Computed values

According to r2SCAN+D3(BJ), magnesium hafnate (MgHfO$_{3}$) (#99) (remark: doubtful) has a reciprocal of the direction-averaged inverse hole effective mass of 1.718 m_0.

According to LDA, Ag$_{2}$Sn (#63) has a formation energy of 0.0 eV per atom.

At the r2SCAN+D3(BJ) level, Ti3S4Te2 (P-3m1) (-2.25% biaxial strain in the (0001) plane) shows a strain perpendicular to the (0001) plane of 1.167 %.

At the MS0 level, Ag2Sb2MnTe6 (C2/m) shows a calculated energy band gap of 0.0 eV.

According to PBEsol, magnesium aluminum oxide (MgAl$_{2}$O$_{4}$) (#160) (-1.2% uniaxial strain along [11-20]) has an electron band mass of 0.41 m_0.

At the HSE06 level, Ge2SeTe (Pmn21) shows a calculated energy band gap of 0.8 eV.

At the SevenNet-l3i5 (machine-learned potential) level, BaSr$_{2}$Hg$_{4}$ (#71) shows a formation energy of -0.5 eV per atom.

According to HSE03, Cu$_{2}$CdSiSe$_{3}$Te (#8) has a calculated E$_{g}$ (direct) of 1.211 eV and a reciprocal of the direction-averaged inverse hole effective mass of 0.343 m_0.

At the PET-OMat-S (machine-learned potential) level, CuCr$_{4}$AlSe$_{8}$ (#216) (-1% uniaxial strain along [110]) shows an average volume per atom of 21 Å^3/atom.

At the HSE06 level, bismuth-IV (+4.5% uniaxial strain along [001]) (remark: doubtful) shows a DOS near E$_{F}$ (about ±0.2 eV) of 0.498 states/eV per atom and a total energy per atom referenced to zero strain of 6.748 meV atom⁻¹.

At the PBEsol level, Ba$_{2}$MgN$_{6}$C$_{6}$O$_{6}$ (#148) shows an average volume per atom of 11 Å^3/atom. Experiment gives it a volume of 11.37 Å³/atom (153 K, diffraction).

At the LDA level, RuRh4Ni5 (P3m1) shows a DOS near E$_{F}$ (about ±0.2 eV) of 1.778 states/eV per atom, an electron spin polarization in an energy window around E$_{F}$ of -29.38 % and a maximum site-projected spin moment of 0.709 μB.

According to PBEsol, ZnAlNSe (#160) has a formation energy of -0.6 eV per atom.

According to r2SCAN, AgIn$_{8}$ (#139) (at 2 GPa) has a volume change of -3.916 %.

According to PBEsol+DMFT, Ir$_{2}$Co$_{2}$NiAl$_{5}$ (#12) has a calculated energy band gap of 0.0 eV.

At the PET-MAD-S 1.6+D3(BJ) (machine-learned potential) level, CdSb$_{2}$S$_{4}$ (#166) shows an incompressibility of 46 GPa.